formula	space group	system	method	remark	result	lab value
BeZnO2	P3m1, No. 156	+1.5% biaxial strain in the (0001) plane	PET-MAD-S 1.6 (machine-learned potential)	-	elastic strain energy 3.534 meV atom⁻¹; ⟨σ_∥⟩ (tension positive) 3.980 GPa	-
phenacite-type germanium(IV) nitride	-	+1.5% uniaxial strain along [1-100], other dimensions held	HSE06@PBE	-	calculated direct gap E_g,dir 3.429 eV	-
Cu2InGaO4	C2/m, No. 12	at 2.5 GPa	AM05	doubtful	m_h* (harmonic average over directions) 2.734 m₀	-
InAlO3	R3c, No. 161	-	DFT (PBEsol)	-	CBM effective mass 0.28 m₀	-
Cs2NaCoF6	Fm-3m, No. 225	-	DFT (PBEsol)	-	D(E) averaged from about 0.2 eV below to about 0.2 eV above E_F 0.754 states/eV per atom; spin polarisation in the vicinity of the Fermi level -100 %; maximum site-projected spin moment 3.079 Bohr magnetons	-
ZnMnSSe	R3m, No. 160	-	PET-OMat-S (machine-learned potential)	-	isotropic shear modulus μ (Hill approximation) 25.15 GPa; polycrystalline Young's modulus (Hill) 67.25 GPa; elastic stiffness coefficient c11 104.3 GPa; elastic stiffness coefficient c12 46.47 GPa; elastic stiffness coefficient c13 47.60 GPa; elastic stiffness coefficient c33 130.8 GPa	-
MgZrOs2C4	P4mm	+2% biaxial strain in the (110) plane, other dimensions held	DFT (PBE)	-	mean NN distance 1.796 Å; shortest Mg nearest-neighbour distance 2.172 Å; distance from Mg to its farthest first-shell neighbor 2.172 Å	-
Ge5Si9	R3m, No. 160	-3% biaxial strain in the (0001) plane	DFT (PBEsol)	-	strain along the (0001) plane normal 1.420 %	-
CdZnSeTe	P3m1, No. 156	+0.5% biaxial strain in the (0001) plane	PET-OMat-S (machine-learned potential)	-	min. optical phonon freq. at Γ (imag. as negative) 35.40 cm^-1	-
NiV2	Fm-3m, No. 225	-	DFT (PBE)	-	calculated E_gap 0.00 eV	-
MgV2Nb2O9	Cmc2_1, No. 36	-	DFT (r2SCAN)	-	net magnetic moment μ 0.00 μ_B/atom	-
LaCuPS	P4/nmm, No. 129	-	DFT (PBE)	doubtful: it includes the strain energy of another functional's geometry	ΔH_f -1.03 eV per atom	-
Pb2ZnO3	C2/m, No. 12	-	DFT (PBEsol)	without LO-TO splitting	maximum zone-center phonon frequency (no LO-TO splitting) 529 cm^-1	-
beta-quartz germanium oxide	P6_222, No. 180	-	DFT-LDA	-	ρ 3.597 g/cm3; mean NN distance 1.725 Å; cell length a 5.337 Å; unit cell dimension c 5.876 Å; Ge-site bond length averaged over the 4 nearest neighbours 1.725 Å	GeO2 (α, tetragonal, P42/mnm): density 6.239 g/cm³ (293 K)
RbInZr2O6	I-42m, No. 121	at 6 GPa	DFT (PBE)	-	cell length a 5.654 Å; unit cell dimension c 8.277 Å; ρ 6.010 g/cm3; mean NN distance 2.178 Å; shortest Rb nearest-neighbour distance 2.819 Å; distance from Rb to its farthest first-shell neighbor 3.102 Å	-
Cd6SeS2Te3	P31m, No. 157	-	DFT (PBEsol)	without LO-TO splitting	maximum zone-center phonon frequency (no LO-TO splitting) 263 cm^-1	-
MnBi2S4	-	two-dimensional (2D) nanosheet	RPBE	-	net magnetic moment μ 0.71 μ_B/atom	-
Ga2TeSe	-	two-dimensional (2D) nanosheet, +3% biaxial strain in its plane	hybrid DFT (HSE06)	-	calculated direct gap E_g,dir 2.031 eV	-
CuMgS2	P-6m2, No. 187	-	DFT (PBE)	-	D(E) averaged from about 0.4 eV below to about 0.4 eV above E_F 0.492 states/eV per atom; spin polarisation in the vicinity of the Fermi level 7.95 %; maximum site-projected spin moment 0.161 Bohr magnetons	-
AlB4N3P2	Cm	-	r2SCAN+D3(BJ)	-	calculated E_gap 1.06 eV	-
barium titanium trisulfide (BaTiS3)	Pm-3m, No. 221	-	DFT (PBE)	-	ΔH_f -1.63 eV per atom	-
InN	F-43m	+3% biaxial strain in the (111) plane, other dimensions held	DFT (r2SCAN)	-	elastic strain energy 26.61 meV atom⁻¹; ⟨σ_∥⟩ (tension positive) 8.754 GPa	-
CaHfO2F2	R3m, No. 160	-	SevenNet-0 (machine-learned potential)	-	min. optical phonon freq. at Γ (imag. as negative) 125.7 cm^-1	-
hcp elemental silver	-	-0.5% uniaxial strain along [0001]	PET-OMAD-S (machine-learned potential)	-	elastic strain energy 0.186 meV atom⁻¹; uniaxial stress σ (positive in tension) -0.667 GPa	-
diplatinum silicide (Pt2Si)	Pnnm, No. 58	-	DFT (r2SCAN)	-	D(E) averaged from about 0.4 eV below to about 0.4 eV above E_F 0.381 states/eV per atom	-
YInN2	P4/mmm, No. 123	-	MACE-MPA-0 (machine-learned potential)	without LO-TO splitting	maximum zone-center phonon frequency (no LO-TO splitting) 431 cm^-1	-
cubic SrSnO3	Pm-3m	+2% uniaxial strain along [111]	DFT (PBEsol)	-	mean atomic volume 13.5 Å^3/atom	unstrained SrSnO3 (Pnma): volume 13.13 Å³/atom (diffraction)
cubic strontium hafnium oxide	-	at 6 GPa	SevenNet-0+D3(BJ) (machine-learned potential)	-	mean atomic volume 13.5 Å^3/atom	-
Al2PAs	R3m, No. 160	-	MACE-MPA-0+D3(BJ) (machine-learned potential)	-	min. optical phonon freq. at Γ (imag. as negative) 91.25 cm^-1	-
hexagonal vanadium diboride	-	at 16 GPa	DFT (r2SCAN)	-	D(E) averaged from about 0.2 eV below to about 0.2 eV above E_F 0.353 states/eV per atom; average Fermi velocity 5.456 10⁵ m/s	-
LaPdGa2	Cmmm	-	PET-OMAD-S (machine-learned potential)	-	mean atomic volume 20.7 Å^3/atom	-
K2NaCr3F12	R-3m, No. 166	-	DFT (r2SCAN)	-	maximum site-projected spin moment 2.850 Bohr magnetons	-